Relaxed structures from a DFT study of interstitial C in BeO (P63mc)

They can include metastable forms and reference structures, such as a clean host or a free molecule. Learned potentials proposed many of the starting structures, and made any amorphous part.

A periodic cell (Be52CO52, charge +2), relaxed in r2SCAN with forces of up to 0.12 eV/Å left:
105
Lattice="6.7271 6.991 0 -2.6908 9.3213 0 4.0363 2.3303 8.741" pbc="T T T"
Be -0.011 1.543 0.004
Be 1.348 3.885 0.01
Be -0.004 6.203 0.009
Be 2.674 6.215 0.012
Be -1.348 8.537 0.002
Be 4.038 8.505 0.005
Be 5.414 10.876 0.006
O 2.178 11.159 1.382
O 1.37 3.888 1.666
O 4 3.968 1.671
O -0.009 6.203 1.671
O 2.661 6.238 1.67
O 5.395 6.177 1.661
O -1.342 8.535 1.669
O 4.086 8.451 1.673
O 6.702 8.531 1.667
O 1.328 8.556 1.667
C 3.126 10.618 1.683
O -0.101 10.863 1.669
O 5.486 10.856 1.677
O 4.027 13.184 1.665
Be 2.674 3.123 2.21
Be 1.34 5.435 2.204
Be 3.989 5.507 2.201
Be -0.026 7.713 2.201
Be 5.419 7.682 2.21
Be 2.688 7.756 2.216
Be -1.424 10.088 2.203
Be 6.819 10.083 2.205
Be 5.406 12.41 2.218
Be 4.065 14.776 2.194
Be 0.949 9.916 2.325
Be 2.653 12.856 2.328
Be 4.434 9.857 2.351
O 8.071 7.756 3.847
O 1.332 10.091 3.828
O 2.687 12.431 3.829
O 4.034 14.742 3.836
O 2.692 3.102 3.85
O 1.34 5.435 3.872
O 4.033 5.434 3.85
O 5.389 7.748 3.854
O 0.002 7.753 3.864
O 2.693 7.766 3.854
O 4.079 10.06 3.89
O 6.743 10.08 3.851
O 5.389 12.418 3.873
Be 1.348 3.873 4.386
Be 4.006 3.889 4.413
Be 2.694 6.211 4.386
Be 5.382 6.202 4.397
Be 1.36 8.524 4.395
Be 4.043 8.494 4.429
Be 6.728 8.53 4.401
Be -0.026 10.887 4.413
Be 2.698 10.863 4.391
Be 5.42 10.864 4.411
Be 4.048 13.208 4.395
Be 6.733 13.196 4.388
Be 5.367 15.533 4.38
O 4.027 3.877 6.035
O 2.698 6.206 6.034
O 5.381 6.205 6.037
O 6.719 8.543 6.038
O 9.414 8.537 6.037
O 1.359 8.553 6.016
O 5.378 10.849 6.027
O 2.691 10.869 6.017
O 8.073 10.86 6.033
O 4.013 13.204 6.014
O 5.365 15.545 6.014
O 4.032 8.524 6.05
O 6.724 13.2 6.146
Be 5.28 12.367 6.508
Be 8.148 12.376 6.516
Be 6.722 14.867 6.502
Be 2.692 3.091 6.574
Be 4.049 5.429 6.573
Be 2.694 7.758 6.577
Be 5.382 7.756 6.58
Be 8.055 7.778 6.569
Be 1.348 10.104 6.566
Be 4.028 10.073 6.571
Be 6.724 10.082 6.575
Be 2.671 12.421 6.564
Be 4.026 14.761 6.567
Be 6.692 13.218 7.979
O 5.333 12.406 8.143
O 6.718 14.799 8.141
O 4.04 5.427 8.22
O 6.731 5.429 8.221
O 2.678 7.756 8.226
O 5.376 7.762 8.225
O 8.059 7.779 8.214
O 4.028 10.085 8.219
O 6.718 10.103 8.226
O 9.414 10.088 8.215
O 2.673 12.417 8.209
O 8.063 12.426 8.229
O 8.076 17.085 8.214
Be 9.415 8.532 8.74
Be 5.365 10.865 8.724
Be 3.997 13.2 8.726
Be 8.07 15.536 8.724
Be 5.364 15.563 8.729

A periodic cell (Be112CO112, charge +4), relaxed in r2SCAN with forces of up to 0.12 eV/Å left:
225
Lattice="-1.3454 11.6517 -4.3705 -9.4179 6.991 4.3705 9.4179 -2.3303 8.741" pbc="T T T"
O -1.345 8.538 -2.717
O -2.699 10.856 -2.719
O 0.002 10.862 -2.712
O -4.033 13.209 -2.715
Be -1.35 10.085 -2.18
Be -2.736 12.359 -2.165
O 0.189 3.204 -0.508
O -1.321 5.421 -0.497
O -2.688 7.762 -0.524
O 0.013 7.777 -0.546
O -4.038 10.095 -0.529
O -1.349 10.095 -0.527
O 1.347 10.091 -0.526
O -5.379 12.43 -0.534
O -2.692 12.425 -0.53
O -6.722 14.76 -0.534
Be -1.475 3.885 -0.126
Be -0.068 6.323 -0.124
Be 0.02 1.425 0.031
Be -2.75 6.245 0.011
Be -4.05 8.55 0.002
Be -1.37 8.569 0.002
Be 1.364 8.565 0.006
Be -5.375 10.877 -0.021
Be -2.698 10.865 0.012
Be 0.001 10.862 0.016
Be 2.691 10.875 0.011
Be -6.719 13.212 -0.025
Be -4.038 13.195 0.015
Be -1.344 13.159 0.049
Be -8.071 15.533 -0.007
Be -5.397 15.542 0.016
Be -9.42 17.818 0.006
Be -0.049 4.685 1.234
O 1.304 3.906 1.382
O -1.279 3.901 1.629
O 0.014 6.142 1.629
O 2.733 6.249 1.649
O -8.071 10.873 1.589
O -8.067 15.532 1.65
O -0.011 1.496 1.65
O -4.033 3.888 1.651
O -5.396 6.222 1.658
O -2.726 6.233 1.665
O -1.35 8.538 1.655
O 1.342 8.537 1.658
O -6.736 8.556 1.659
O -4.05 8.555 1.659
O 4.045 8.558 1.652
O -5.398 10.876 1.659
O -2.703 10.874 1.661
O -0.005 10.872 1.659
O 2.69 10.877 1.658
O -9.408 13.197 1.671
O -6.733 13.196 1.656
O -4.042 13.205 1.655
O -1.35 13.201 1.662
O -5.386 15.53 1.657
Be -6.736 10.101 2.021
Be -8.062 12.411 2.016
Be -9.413 14.785 2.144
Be 1.359 0.723 2.223
Be -2.809 3.05 2.226
Be 2.832 3.024 2.233
Be -4.093 5.442 2.204
Be 4.089 5.45 2.222
Be -5.391 7.772 2.184
Be -2.724 7.811 2.206
Be 2.727 7.838 2.207
Be -0.01 7.899 2.229
Be -4.045 10.103 2.186
Be -1.355 10.122 2.197
Be 1.347 10.124 2.198
Be 4.038 10.109 2.187
Be -5.373 12.434 2.173
Be -2.694 12.428 2.199
Be 0.001 12.428 2.202
Be -6.729 14.761 2.177
Be -4.04 14.758 2.198
Be -8.068 17.08 2.193
Be -0.161 2.854 2.323
Be -1.537 5.548 2.349
Be 1.482 5.698 2.321
O 1.342 0.769 3.846
O 4.029 0.778 3.84
O -2.686 3.113 3.828
O -0.003 3.098 3.831
O 2.676 3.113 3.807
O 5.375 3.111 3.84
O -6.729 5.434 3.84
O -4.047 5.445 3.845
O 1.349 5.441 3.829
O 4.038 5.44 3.844
O -8.073 7.753 3.845
O -5.412 7.796 3.845
O -2.711 7.776 3.847
O -0.007 7.76 3.829
O 2.691 7.767 3.84
O 5.384 7.77 3.839
O -4.077 10.107 3.846
O -1.356 10.094 3.841
O 1.344 10.094 3.841
O 4.042 10.097 3.841
O -5.37 12.434 3.844
O -2.69 12.426 3.843
O -0.001 12.425 3.842
O -6.74 14.728 3.841
O -4.036 14.76 3.844
O -1.367 5.448 3.874
O -6.905 10.199 3.874
O -8.064 12.215 3.861
C -8.029 10.849 4.27
Be 2.689 1.536 4.391
Be 5.375 1.555 4.375
Be -1.368 3.881 4.418
Be 1.356 3.876 4.392
Be 4.047 3.891 4.389
Be -5.396 6.207 4.381
Be -2.738 6.241 4.426
Be -0.011 6.234 4.415
Be 2.729 6.232 4.415
Be 5.395 6.217 4.381
Be -6.751 8.436 4.415
Be 4.045 8.547 4.378
Be 6.725 8.522 4.371
Be -4.052 8.555 4.389
Be -1.364 8.556 4.389
Be 1.351 8.556 4.386
Be 5.371 10.847 4.372
Be -5.299 10.948 4.415
Be -2.683 10.882 4.379
Be -0.003 10.878 4.376
Be 2.688 10.874 4.371
Be -3.994 13.226 4.381
Be -1.338 13.205 4.378
Be 1.336 13.203 4.374
Be -6.606 13.25 4.402
Be -5.365 15.549 4.375
O 6.73 -0.778 6.02
O 2.687 1.555 6.022
O 5.381 1.553 6.024
O -1.35 3.881 6.027
O 1.342 3.881 6.011
O 4.035 3.879 6.023
O 6.735 3.875 6.034
O -5.386 6.214 6.025
O -2.702 6.216 6.042
O -0.001 6.211 6.026
O 2.692 6.21 6.029
O 5.382 6.204 6.028
O -6.739 8.545 6.024
O -4.045 8.547 6.032
O -1.35 8.543 6.026
O 1.342 8.542 6.026
O 4.037 8.541 6.024
O -5.389 10.881 6.023
O -2.693 10.875 6.025
O -0.004 10.875 6.025
O 2.691 10.875 6.022
O -4.026 13.208 6.028
O -1.344 13.207 6.026
O 1.343 13.207 6.025
O -2.687 15.542 6.028
Be 6.702 0.758 6.515
Be 8.067 3.109 6.491
Be 1.34 10.104 6.542
Be 4.029 0.778 6.559
Be -0.001 3.103 6.572
Be 2.69 3.103 6.566
Be 5.375 3.103 6.554
Be -4.043 5.432 6.569
Be -1.352 5.436 6.571
Be 1.347 5.432 6.563
Be 4.04 5.429 6.564
Be 6.725 5.437 6.553
Be -5.358 7.741 6.576
Be 5.373 7.75 6.559
Be -2.692 7.769 6.569
Be -0.006 7.769 6.553
Be 2.693 7.765 6.551
Be -4 10.09 6.574
Be -1.342 10.1 6.554
Be 4.015 10.082 6.556
Be -2.675 12.431 6.563
Be -0.003 12.431 6.554
Be 2.664 12.423 6.556
Be -4.023 14.768 6.562
Be -1.346 14.755 6.555
O 8.09 -1.529 8.211
O 4.034 0.776 8.21
O 6.724 0.759 8.193
O 0 3.106 8.211
O 2.688 3.105 8.21
O 5.385 3.103 8.215
O -4.043 5.433 8.212
O -1.347 5.436 8.211
O 1.344 5.434 8.208
O 4.036 5.433 8.213
O -2.697 7.77 8.216
O -0.008 7.764 8.206
O 2.696 7.764 8.202
O -1.347 10.097 8.216
O 1.347 10.105 8.203
O -2.691 12.426 8.213
O 0 12.427 8.213
O -1.348 14.756 8.212
Be 5.341 1.557 8.739
Be -1.339 3.885 8.747
Be 1.343 3.876 8.743
Be 4.018 3.884 8.744
Be -2.694 6.21 8.737
Be -0.002 6.199 8.719
Be 2.689 6.202 8.718
Be -1.357 8.544 8.71
Be 1.346 8.544 8.658
Be -2.694 10.88 8.739
Be -0.005 10.883 8.706
Be -1.349 13.2 8.737
O 1.342 3.887 10.396
O 0.005 6.222 10.399
O -1.334 8.538 10.413
Be 0.02 7.764 10.757
Be 2.677 3.104 10.927
Be -1.349 5.434 10.915
Be 1.344 5.421 10.911

A periodic cell (Be112CO112, charge +4), relaxed in r2SCAN:
225
Lattice="-1.3454 11.6517 -4.3705 -9.4179 6.991 4.3705 9.4179 -2.3303 8.741" pbc="T T T"
O -1.353 8.548 -2.716
O -2.707 10.88 -2.721
O -0.01 10.875 -2.724
O -4.026 13.221 -2.698
Be -1.347 10.094 -2.188
Be -2.661 12.43 -2.163
O -0.003 3.104 -0.532
O -1.351 5.436 -0.531
O -2.699 7.763 -0.534
O -0.004 7.767 -0.531
O -4.046 10.099 -0.548
O -1.352 10.099 -0.54
O 1.341 10.096 -0.529
O -5.353 12.425 -0.465
O -2.687 12.428 -0.526
O -6.727 14.763 -0.512
Be 0.008 1.562 0.003
Be -1.312 3.903 0.008
Be -2.686 6.217 0.008
Be 0 6.205 -0.008
Be -4.04 8.533 0.011
Be -1.355 8.543 -0.008
Be 1.342 8.513 -0.047
Be -5.372 10.865 0.042
Be -2.691 10.879 0.009
Be -0.029 10.893 -0.04
Be -6.726 13.215 0.047
Be -8.075 15.536 0.01
Be -5.378 15.534 0.01
Be -4.005 13.216 0.053
O -0.003 1.553 1.648
O 1.344 3.882 1.65
O -0.003 6.209 1.646
O 2.691 6.207 1.646
O -1.347 8.546 1.648
O 1.344 8.532 1.642
O 4.039 8.531 1.643
O -0.001 10.88 1.638
O -4.04 3.871 1.654
O -1.346 3.885 1.653
O -5.382 6.21 1.66
O -2.696 6.209 1.655
O -6.726 8.54 1.659
O -4.038 8.543 1.653
O -8.072 10.866 1.663
O -5.38 10.867 1.664
O -2.688 10.871 1.655
O -9.428 13.207 1.673
O -6.726 13.202 1.67
O -4.023 13.205 1.675
O -1.34 13.205 1.652
O -8.077 15.528 1.657
O -5.373 15.528 1.658
Be 1.231 10.029 1.995
Be 4.146 10.03 1.976
O 2.694 10.881 2.038
Be -0.039 7.735 2.148
Be 2.691 7.729 2.128
Be -8.123 17.06 2.13
Be 1.342 0.783 2.17
Be -2.669 3.136 2.22
Be 0.005 3.109 2.187
Be 2.688 3.116 2.174
Be -4.041 5.45 2.2
Be -1.349 5.435 2.182
Be 1.339 5.422 2.171
Be 4.042 5.422 2.171
Be -5.381 7.769 2.194
Be -2.7 7.766 2.183
Be -6.725 10.092 2.2
Be -4.037 10.094 2.194
Be -1.369 10.091 2.181
Be -8.076 12.423 2.197
Be -5.376 12.423 2.199
Be -2.687 12.425 2.195
Be -0.02 12.447 2.174
Be -6.725 14.748 2.181
Be -9.43 14.753 2.19
Be -4.02 14.752 2.19
C 2.686 10.945 3.486
Be 4.037 -0.772 3.805
O 1.344 0.778 3.825
O 4.04 0.785 3.831
O -2.689 3.107 3.849
O -0.001 3.104 3.837
O 2.69 3.108 3.83
O 5.386 3.107 3.829
O -1.348 5.431 3.834
O 1.341 5.429 3.835
O 4.041 5.429 3.836
O 2.692 7.742 3.817
O -8.085 7.768 3.836
O -2.682 7.773 3.835
O -0.011 7.758 3.814
O 5.4 7.75 3.814
O -6.725 10.095 3.84
O -4.023 10.097 3.838
O -1.292 10.105 3.84
O -8.074 12.423 3.839
O -5.378 12.423 3.841
O -2.684 12.424 3.842
O -0.003 12.435 3.836
O -6.727 14.755 3.836
O -4.03 14.759 3.84
O -6.724 5.44 3.854
O -4.038 5.44 3.852
O -5.381 7.762 3.852
O 1.539 10.228 3.866
O 3.816 10.229 3.893
Be 2.666 1.568 4.328
Be 5.412 1.569 4.329
Be 1.305 8.3 4.341
Be -5.377 15.502 4.323
Be -0.003 1.559 4.37
Be -1.342 3.88 4.377
Be 1.338 3.868 4.367
Be 4.04 3.867 4.363
Be 2.689 6.119 4.374
Be -8.079 6.22 4.363
Be -5.381 6.216 4.367
Be -2.685 6.218 4.36
Be -0.019 6.167 4.364
Be 5.407 6.159 4.368
Be 4.082 8.262 4.354
Be -6.734 8.549 4.36
Be -4.032 8.549 4.359
Be -1.361 8.552 4.37
Be 6.744 8.552 4.374
Be -8.067 10.87 4.37
Be -5.379 10.869 4.368
Be -2.696 10.878 4.372
Be -0.07 10.961 4.432
Be -6.727 13.182 4.358
Be -4.036 13.193 4.363
Be -1.376 13.227 4.378
Be 1.252 13.232 4.424
Be 2.719 9.616 5.323
O 1.439 8.63 5.931
O 3.948 8.626 5.933
O 6.729 -0.772 6.01
O 2.68 1.566 5.997
O 5.397 1.566 5.997
O -1.337 3.889 6.025
O 1.346 3.888 6.024
O 4.038 3.881 6.024
O 6.724 3.888 6.025
O -2.677 6.218 6.017
O 0.017 6.235 6.013
O 2.694 6.216 6.02
O 5.371 6.231 6.017
O -6.732 8.549 6.014
O -4.027 8.551 6.014
O -1.327 8.552 6.016
O -5.379 10.872 6.019
O -2.684 10.874 6.019
O -0.006 10.891 6.041
O -4.032 13.196 6.018
O -1.344 13.211 6.026
O 1.351 13.192 6.026
O -2.689 15.542 6.02
O -5.38 6.214 6.096
O 2.695 10.837 6.207
Be 4.038 0.955 6.4
Be 6.751 0.794 6.545
Be -3.983 5.409 6.5
Be -5.383 7.83 6.497
Be -2.689 7.771 6.542
Be -4.035 10.108 6.546
Be -3.996 14.725 6.519
Be -0.001 3.109 6.557
Be 2.681 3.134 6.555
Be 5.394 3.135 6.556
Be 8.071 3.109 6.565
Be -1.336 5.433 6.551
Be 1.34 5.424 6.568
Be 4.046 5.423 6.57
Be 6.735 5.434 6.562
Be -0.055 7.747 6.576
Be 2.691 7.692 6.624
Be 5.451 7.738 6.586
Be -1.37 10.101 6.575
Be -2.686 12.423 6.555
Be 2.692 12.444 6.59
Be -0.018 12.458 6.59
Be -1.338 14.765 6.558
Be 1.254 10.197 6.716
Be 4.138 10.204 6.727
O 4.03 0.637 8.147
O 8.02 -1.546 8.212
O 6.73 0.779 8.207
O 0.004 3.109 8.209
O 2.701 3.071 8.21
O 5.371 3.07 8.211
O -4.028 5.436 8.214
O -1.337 5.444 8.2
O 1.354 5.432 8.209
O 4.036 5.423 8.21
O -2.678 7.771 8.194
O 0.018 7.773 8.189
O 2.694 7.769 8.207
O -1.345 10.098 8.214
O -2.683 12.421 8.208
O -0.002 12.432 8.219
O -1.353 14.767 8.208
O 1.321 10.097 8.272
Be -1.337 3.888 8.733
Be -2.658 6.233 8.701
Be 0.012 6.209 8.745
Be -1.333 8.554 8.743
Be -2.688 10.871 8.743
Be -1.346 13.212 8.748
Be 6.798 -0.693 8.805
Be 5.478 1.581 8.794
Be 1.341 3.884 8.752
Be 4.036 3.874 8.757
Be 2.696 6.196 8.765
Be 1.344 8.539 8.781
Be -0.026 10.887 8.791
O 1.352 3.879 10.397
O -0.002 6.214 10.393
O -1.345 8.542 10.39
Be 2.696 3.12 10.943
Be -1.321 5.434 10.924
Be 1.349 5.438 10.929
Be 0.006 7.766 10.934

A periodic cell (Be112CO112, charge +4), relaxed in r2SCAN:
225
Lattice="-1.3454 11.6517 -4.3705 -9.4179 6.991 4.3705 9.4179 -2.3303 8.741" pbc="T T T"
O -2.652 10.894 -2.788
O -1.354 8.545 -2.726
O -0.002 10.873 -2.716
O -4.055 13.198 -2.703
Be -1.331 10.092 -2.194
Be -2.689 12.436 -2.188
O -4.143 10.027 -0.611
O 0.004 3.119 -0.539
O -1.345 5.436 -0.535
O -2.707 7.763 -0.54
O -0.013 7.773 -0.53
O -1.376 10.103 -0.542
O 1.335 10.096 -0.526
O -2.724 12.424 -0.532
O -5.426 12.525 -0.476
O -6.746 14.815 -0.534
Be 0.015 1.579 0.009
Be -1.346 3.89 0.006
Be -2.685 6.186 0.005
Be -0.015 6.218 0.006
Be -1.357 8.542 0.004
Be 1.32 8.556 -0.003
Be 0.005 10.88 -0.001
Be -2.559 10.966 0.047
Be -6.811 13.36 0.026
Be -8.092 15.581 0.01
Be -4.037 8.362 0.071
Be -4.007 13.264 0.059
Be -5.879 11.386 0.462
O -0.011 6.215 1.65
O -1.361 8.547 1.646
O -8.048 10.887 1.617
O -2.714 10.877 1.631
O -0.017 10.873 1.645
O 2.679 10.882 1.647
O -0.015 1.556 1.655
O -4.038 3.885 1.66
O -1.349 3.887 1.655
O 1.335 3.879 1.656
O -5.382 6.216 1.651
O -2.696 6.218 1.651
O 2.674 6.209 1.678
O -6.722 8.548 1.66
O -4.05 8.546 1.651
O 1.335 8.543 1.669
O -9.417 13.207 1.653
O -6.724 13.203 1.663
O -4.039 13.225 1.692
O -1.359 13.204 1.653
O -8.075 15.538 1.663
O -5.387 15.54 1.674
O -5.403 10.933 1.79
O 4.033 8.523 1.863
Be 2.612 7.726 2.105
Be 1.34 0.776 2.19
Be -0.009 3.106 2.193
Be 2.679 3.092 2.189
Be -2.68 3.151 2.198
Be -4.035 5.445 2.196
Be -1.354 5.441 2.191
Be 1.308 5.413 2.181
Be 4.032 5.4 2.156
Be -5.38 7.75 2.225
Be -2.688 7.76 2.204
Be -0.034 7.759 2.175
Be -4.028 10.095 2.211
Be -1.346 10.091 2.192
Be 1.329 10.121 2.171
Be 4.032 10.207 2.152
Be -2.687 12.442 2.211
Be -0.009 12.43 2.184
Be -8.086 12.459 2.225
Be -9.422 14.768 2.192
Be -6.733 14.796 2.206
Be -4.029 14.79 2.207
Be -8.074 17.1 2.192
Be -6.748 10.063 2.268
Be -5.351 12.512 2.327
Be 4.037 8.573 3.677
O 1.326 0.772 3.839
O 4.027 0.771 3.84
O -0.015 3.103 3.843
O 2.676 3.092 3.837
O 5.384 3.091 3.835
O -4.037 5.449 3.844
O -1.351 5.442 3.841
O 1.325 5.418 3.823
O 4.029 5.387 3.796
O -6.728 5.456 3.839
O -8.079 7.774 3.842
O -5.388 7.772 3.847
O -2.701 7.77 3.839
O -0.023 7.769 3.822
O -4.04 10.097 3.84
O -1.354 10.101 3.832
O 1.335 10.121 3.824
O 4.034 10.125 3.832
O -8.073 12.434 3.845
O -2.698 12.43 3.847
O -0.009 12.433 3.833
O -2.696 3.12 3.85
O -6.744 10.094 3.862
O -5.384 12.454 3.907
O -6.727 14.768 3.876
O -4.043 14.773 3.884
O 2.692 7.768 4.003
O 5.387 7.763 3.986
Be 2.685 6.067 4.306
Be 5.383 6.051 4.292
Be 1.223 8.619 4.314
Be 6.859 8.63 4.302
Be -5.384 15.545 4.326
Be 4.023 -0.768 4.365
Be 2.68 1.541 4.371
Be 5.369 1.539 4.371
Be 0.009 1.571 4.378
Be 4.029 3.817 4.36
Be -4.032 3.921 4.387
Be -1.345 3.9 4.382
Be 1.33 3.858 4.374
Be -8.052 6.225 4.377
Be -5.379 6.221 4.385
Be -2.695 6.22 4.38
Be -0.018 6.209 4.366
Be -6.732 8.535 4.398
Be -4.042 8.542 4.385
Be -1.375 8.549 4.371
Be -8.082 10.877 4.394
Be -5.383 10.861 4.391
Be -2.695 10.87 4.377
Be -0.025 10.898 4.367
Be 2.676 10.895 4.362
Be -6.745 13.207 4.396
Be -4.019 13.207 4.396
Be -1.343 13.208 4.367
Be 1.334 13.203 4.365
Be 2.593 7.707 5.749
Be 5.516 7.691 5.703
O 5.388 6.146 5.938
O 6.731 -0.768 6.015
O 2.679 1.546 6.021
O 5.381 1.544 6.024
O -1.349 3.891 6.035
O 1.339 3.881 6.025
O 4.033 3.854 6.009
O 6.731 3.869 6.019
O -5.383 6.212 6.035
O -2.692 6.215 6.032
O 0.008 6.219 6.02
O 2.696 6.165 5.966
O -6.737 8.537 6.031
O -4.042 8.54 6.025
O -1.348 8.543 6.02
O 1.325 8.561 5.981
O -5.387 10.86 6.021
O -2.69 10.864 6.019
O 0.002 10.876 6.024
O 2.69 10.873 6.034
O -4.025 13.199 6.049
O -1.342 13.205 6.016
O 1.336 13.215 6.019
O -2.686 15.538 6.039
O 4.085 8.362 6.35
Be 4.041 5.368 6.516
Be 6.743 5.411 6.546
Be -0.022 7.759 6.538
Be -1.35 10.092 6.548
Be 1.331 10.11 6.541
Be -2.659 12.399 6.542
Be -0.001 12.435 6.55
Be 2.67 12.489 6.549
Be -3.961 14.715 6.479
Be -1.316 14.75 6.54
Be 4.024 0.793 6.556
Be 6.725 0.79 6.56
Be -0.006 3.108 6.559
Be 2.678 3.089 6.552
Be 5.386 3.086 6.554
Be 8.068 3.104 6.562
Be -1.348 5.444 6.557
Be 1.331 5.423 6.55
Be -4.038 5.452 6.561
Be -5.387 7.767 6.562
Be -2.702 7.767 6.552
Be -4.036 10.082 6.555
Be 4.024 10.351 6.647
C 4.167 7.936 7.594
O 8.077 -1.522 8.189
O 4.032 0.777 8.213
O 6.729 0.777 8.213
O -0.002 3.115 8.212
O 2.686 3.101 8.204
O 5.385 3.094 8.207
O -4.038 5.427 8.239
O -1.33 5.446 8.214
O 4.042 5.394 8.192
O 1.376 5.466 8.205
O -2.701 7.762 8.205
O -0.003 7.776 8.196
O 3.042 7.792 8.237
O -1.339 10.09 8.209
O 1.348 10.11 8.215
O -2.671 12.402 8.185
O 0 12.44 8.208
O -1.323 14.76 8.184
Be 6.734 -0.757 8.739
Be 5.382 1.549 8.743
Be 4.038 3.817 8.744
Be -1.329 3.9 8.737
Be 1.345 3.867 8.737
Be -2.684 6.219 8.733
Be 0.008 6.213 8.746
Be -1.402 8.543 8.74
Be -2.69 10.845 8.74
Be -1.34 13.207 8.732
Be 2.719 6.043 8.817
Be 1.035 8.707 8.829
Be -0.049 10.926 8.751
O 1.35 3.895 10.383
O 0.008 6.223 10.389
O -1.338 8.543 10.387
Be 2.689 3.117 10.93
Be 1.333 5.429 10.945
Be -1.341 5.46 10.911
Be -0.025 7.753 10.947
